Computed values

DFT (r2SCAN) gives BiSi$_3$ in Im$\bar{3}$m, #229 a lattice constant a of 5.505 Å, a theoretical density of 5.837 g/cm³, an avg. NN distance r$_{NN}$ of 2.753 Å, a d$_{min}$(Bi–first shell) of 2.753 Å and a largest Bi–ligand distance in the first coordination shell of 2.753 Å.
DFT (PBEsol) predicts that O$_5$STi in Pnma, #62 has a lattice constant a of 11.11 Å, a lattice parameter b of 5.255 Å, a lattice parameter c of 6.588 Å, a theoretical density of 2.762 g/cm³, an avg. NN distance r$_{NN}$ of 1.561 Å and a d$_{min}$(S–first shell) of 1.463 Å. Experiment gives it a = 10.953, b = 5.152, c = 6.426 Å (298 K, diffraction, on the paper's own axes). Experiment gives O5STi (phase not stated) a density of 2.96 g/cm³.